According to GGA-PBEsol, rock-salt CaSe (space group Fm-3m) (-1.2% uniaxial strain along [111]) has a static dielectric constant of 11.9. When unstrained CaSe (Fm-3m) is measured, the static permittivity is 7.8.

At the GGA-PBEsol level, ordered Hf0.5Zr0.5O2 (space group Cmmm, #65) (12 GPa) shows a static dielectric constant of 27.0. Measurements on Hf0.5Zr0.5O2 (ferroelectric orthorhombic, Pca21) find a static permittivity of 40 (film, 10 nm, C-V measurement).

According to GGA-PBEsol, ordered AlAs0.75Sb0.25 (space group Cm, #8) (remark: doubtful) has a static dielectric constant of 12.2.

At the GGA-PBE level, Sc4InAl3N8 (space group C2/m, #12) shows a static dielectric constant of 55.6.

At the PBE+D3(BJ) level, WSSe (space group P-3m1) (-1.5% uniaxial strain along [11-20]) shows a static dielectric constant of 12.5.

According to GGA-PBEsol, ScHf2TaO8 (space group I-4, #82) (biaxially strained by +1% in the (001) plane) has a static dielectric constant of 75.5.

At the GGA-PBEsol level, ZrSiC2 (space group R3m, #160) (remark: doubtful) shows a static dielectric constant of 20.8.

At the GGA-PBE level, ZnSnCl6 (space group R-3, #148) shows a static dielectric constant of 23.7.